Computed values

formula	symmetry	case	functional	remark	result	observed
YAP (YAlO3)	-	-	DFT (r2SCAN)	of the electrons alone, at long wavelengths	refr. index 1.96; n_max − n_min 0.0317	refractive index 1.95, size of the birefringence 0.017 (single crystal, at 589 nm)
TbFeO3	Pnma, orthorhombic	using the r²SCAN-D3 relaxed structure	hybrid DFT (HSE06)	on the structure from r²SCAN+D3, of the electrons alone, at long wavelengths	refr. index 2.24; n_max − n_min 0.0475	-
IrSi3	P6_3mc, hexagonal	-	AM05	-	unit cell dimension a 4.740 angstrom; unit cell dimension c 6.226 angstrom	a = 4.35, c = 6.63 Å (hexagonal)
rock salt CaTe	-	-	optB88-vdW	-	elastic stiffness constant C33 91.9 GPa; elastic stiffness constant C44 19.5 GPa; elastic stiffness constant C66 19.5 GPa	-
2H-MoSe2	P63/mmc	-	r²SCANh	-	ε(0) 11.9	static permittivity 20 (in the basal plane)
cubic perovskite TlMnCl3	Pm-3m	-	PBE+D3	D3 may have made this false	unit cell dimension a 5.034 angstrom	a = 5.025 Å (X-ray powder photographs)
rock salt RbF	-	-	revTPSS	-	mean atomic volume 23.2 Å³ per atom	volume 22.43 Å³/atom (diffraction)
HfAu	P4/nmm, tetragonal	-	r²SCANh	-	unit cell dimension a 3.484 angstrom; unit cell dimension c 6.345 angstrom	a = 3.46 Å (TiCu type (B11))
α-Li2IrO3	C2/m	-	RPBE, Reuss's bound, as under hydrostatic pressure	-	bulk elastic modulus 106 GPa	bulk modulus 106 GPa (single crystal, synchrotron single-crystal XRD to 3.8 GPa)
TaCl5	C2/m, monoclinic	-	vdW-DF3-opt2	-	mean atomic volume 25.7 Å³ per atom	volume 26.38 Å³/atom (193 K, diffraction)
rock-salt CaO	Fm-3m	-	vdW-DF2	without LO-TO splitting	ω_max(Γ) 263 cm^-1	highest zone-centre phonon 311 cm⁻¹
WTe2	Pmn21	-	LAK	-	spin moment of tungsten 0.00 μB	-
Tl3TaS4	I-43m, cubic	-	HSEsol	-	theoretical direct gap E_g^dir 3.19 eV	band gap 2.6 eV
CsGeB3O7	Pna2_1, orthorhombic	-	BLYP	-	mean atomic volume 15.5 Å³ per atom	volume 13.69 Å³/atom (293 K, diffraction)
green phase BaTm2CuO5	-	-	PBE0	-	unit cell dimension a 12.004 angstrom; b-axis lattice constant 5.589 angstrom; unit cell dimension c 7.055 angstrom	a = 12.095, b = 5.6, c = 7.06 Å (diffraction, on the paper's own axes)
TbInO3	P63cm	-	BLYP	-	mean atomic volume 15.0 Å³ per atom	volume 14.14 Å³/atom (273 K, diffraction)
LaCuOTe	P4/nmm	-	vdW-DF-cx	-	theoretical direct gap E_g^dir 1.13 eV	band gap 2.4 eV (powder, optical measurement)
KB3O5	P2_1/c, monoclinic	-	r²SCANh	-	mean atomic volume 12.0 Å³ per atom	-
NbMn2	P63/mmc	-	BLYP	-	spin moment of niobium 0.03 μB; spin moment of manganese 1.07 μB	-
Fe3Al2Si3O12	Ia-3d	-	PBE+D3	D3 may have made this false	magnetic moment per atom 0.20 Bohr magnetons per atom	-
Ti2CS	P63/mmc	-	r²SCAN+D3	-	formation energy from the elements -1.47 eV/atom	-
hexagonal InGaO3	P6_3/mmc, hexagonal	-	DFT (LDA)	-	unit cell dimension a 3.292 angstrom; unit cell dimension c 11.932 angstrom	a = 3.31, c = 12.039 Å (database record of J. Inorg. Nucl. Chem. 30)
β-pyrochlore RbOs2O6	-	-	HSEsol	-	theoretical electronic band gap 0.21 eV	band gap 0 eV (a metal, no gap)
sulvanite Cu3VS4	-	single point on the r2SCAN geometry	B3LYP	-	theoretical electronic band gap 2.41 eV	band gap 1.3 eV (infrared absorption edge)
bcc W	-	-	r²SCAN+D3	-	elastic stiffness constant C33 570 GPa; elastic stiffness constant C44 158 GPa; elastic stiffness constant C66 158 GPa	C44 160.7 GPa (single crystal, 298 K)
hexagonal close-packed Zn	-	-	r²SCAN+rVV10	-	unit cell dimension a 2.616 angstrom; unit cell dimension c 4.750 angstrom	a = 2.665, c = 4.947 Å (293 K)
zircon-type YVO4	-	-	hybrid DFT (HSE06)	-	formation energy from the elements -3.15 eV/atom	-
CoBr2	P-3m1, trigonal	-	r²SCAN+D4, with HSE06's ε∞	-	ε(0) 6.1	-
CsInTe2	C2/c, monoclinic	geometry from r2SCAN plus rVV10 nonlocal correlation	B3LYP	-	theoretical electronic band gap 2.61 eV	CsInTe2 (I4/mcm): band gap 2.16 eV
otavite (CdCO3)	-	-	revTPSS	-	unit cell dimension a 4.965 angstrom; unit cell dimension c 16.410 angstrom	a = 4.923, c = 16.287 Å (calcite type)
alpha-V2O5	Pmmn	-	B3LYP	-	theoretical direct gap E_g^dir 4.25 eV	smallest direct gap 2.3 eV (powder, diffuse reflectance)
hexagonal La2O3	-	-	PBE, Reuss's bound, as under hydrostatic pressure	-	bulk elastic modulus 109 GPa	bulk modulus 113 GPa (powder, high-pressure equation of state)